r2SCAN predicts that Ga1 Mg1 Sn2 Sr1 (space group I-4m2, #119) has a nearest neighbours (Ga–Sn) of 2.88 Å, a nearest neighbours (Mg–Sn) of 2.88 Å and a nearest neighbours (Sr–Sn) of 3.55 Å.
In experiments on Rb3YF6 (I4/mmm), the volume is 20.16 Å³/atom (diffraction). r2SCAN gives Rb3YF6 (space group I4/mmm) a volume of 23 Å³ per atom.
r2SCAN predicts that Rh4 Ti5 Zn1 (space group P4/mmm, #123) has a states at the Fermi level of 1.07 per eV per atom.
HSE06 predicts that EuNb8O14 (space group Pbam) has a computed band gap of 0.9 eV.
r2SCAN+rVV10 predicts that Br5 Nd1 Tb1 (space group P21/m, #11) has a formation energy of -2.1 eV per atom.
r2SCAN gives Pd1 Sr2 Zn2 (space group C2/m, #12) an elastic constant (C44) of 17.6 GPa, an elastic constant (C55) of 15.9 GPa, an elastic constant (C66) of 15.5 GPa, an elastic constant (C15) of -2.2 GPa, an elastic constant (C25) of 6.0 GPa and an elastic constant (C35) of -4.2 GPa.
r2SCAN predicts that Mn6FeRu (space group Cmmm) has a wavelength (dip in reflectance) of 720 nm and a reflectance (dip in reflectance) of 54 %.
r2SCAN+rVV10 shifted to the HSE06 gap gives cubic perovskite cesium germanium bromide a refractive index at long wavelengths of 2.66, an electronic permittivity of 7.06, a refractive index at 589 nm of 2.98, an onset of direct absorption at 1 per μm of 0.90 eV, a computed onset above band gap of 0.04 eV and an onset of direct absorption at 10 per μm of 1.91 eV.
r2SCAN gives Bi2 Co2 Hf7 (space group Imm2, #44) an electrons per atom (filled shells, Hf 5d) of 3.0, a band centre from the Fermi level (filled shells, Hf 5d) of -1.98 eV, an electrons per atom (filled shells, Co 3d) of 7.9, a band centre from the Fermi level (filled shells, Co 3d) of -2.20 eV, an electrons per atom (filled shells, Bi 6s) of 1.6 and a band centre from the Fermi level (filled shells, Bi 6s) of -11.78 eV.
r2SCAN+U predicts that F6 Mo1 Na1 Zn1 (space group P-31c, #163) has an electron density of states mass of 0.63 m_e, an effective density of conduction states at 300 K of 1.3e+19 per cm³, a distance to the next conduction band of its spin of 0.75 eV, a hole density of states mass of 23 m_e, an effective density of valence states at 300 K of 2.8e+21 per cm³ and a distance to the next valence band of its spin of 0.00 eV.
r2SCAN+U+rVV10 gives Tl2AgCrBr6 (space group P21/c) a band centre from the valence band top (filled shells, Cr 3d) of -2.41 eV, an electrons per atom (filled shells, Br 4p) of 5.4 and a band centre from the valence band top (filled shells, Br 4p) of -2.04 eV.
r2SCAN+rVV10 predicts that Ga4 Ge1 Sb2 Te1 (space group I-42m, #121) has a distance to the next valence band of 0.00 eV.
r2SCAN gives Ir1 Pt1 Rh1 Y3 Zn3 (space group P-6, #174) an absorption of a small sphere in water (400 to 700 nm) of 17 μm²/μm³ and an absorption of a small sphere in water (700 to 1350 nm) of 4.8 μm²/μm³.
r2SCAN+rVV10 gives Ba2 Ca1 I2 O2 (space group I4/mmm, #139) a mean electron effective mass of 0.57 electron masses.
r2SCAN predicts that La2 O2 P2 Pd1 Rh1 (space group P-4m2, #115) has a mean Bader basin volume (La) of 19.5 Å³, a mean Bader basin volume (Rh) of 17.8 Å³, a mean Bader basin volume (Pd) of 17.4 Å³, a mean Bader basin volume (P) of 20.4 Å³ and a mean Bader basin volume (O) of 13.6 Å³.
r2SCAN+rVV10 gives Au2 La5 O2 (space group Fmmm, #69) a volume of 26 Å³ per atom.
r2SCAN gives VB (vanadium monoboride) (space group I41/amd, #141) a states at the Fermi level of 0.32 per eV per atom.
r2SCAN predicts that Au1 Ir1 Zn2 (space group P4/mmm, #123) has a volume of 14 Å³ per atom.
r2SCAN+rVV10 gives Pt1 Rh1 Sr6 (space group Amm2, #38) a shear modulus of 12.0 GPa, a Young's modulus of 30.4 GPa, a Poisson ratio of 0.27, a density of 4.62 g/cm³, a hydrostatic bulk modulus of 20.7 GPa and a universal anisotropy index of 0.42.
r2SCAN gives Ba1 Cu1 In1 Sn2 (space group Imm2, #44) a shear modulus of 27.3 GPa, a Young's modulus of 69.6 GPa, a Poisson ratio of 0.28, a density of 6.89 g/cm³, a hydrostatic bulk modulus of 51.7 GPa and a universal anisotropy index of 0.28.
r2SCAN+rVV10 predicts that Bi2 K2 Pd1 (space group Cmcm, #63) has an electrons per atom (filled shells, Bi 6p) of 3.7 and a band centre from the valence band top (filled shells, Bi 6p) of -1.70 eV.
r2SCAN+rVV10 predicts that C5H5NO3SZn (space group P21/c, #14) has an energy above hull of 263 meV/atom, a cohesive energy of 4.73 eV/atom and a density of 2.22 g/cm³.
r2SCAN+rVV10 gives As1 P3 Te4 Y8 (space group R-3m, #166) an interband ε2 (3 eV) of 6.8 and an interband ε2 (5 eV) of 9.9.
r2SCAN+U predicts that Co2 Mg1 O8 V2 (space group Pm, #6) has a nearest neighbours (V–O) of 1.65 Å, a nearest neighbours (Mg–O) of 1.94 Å and a nearest neighbours (Co–O) of 2.02 Å.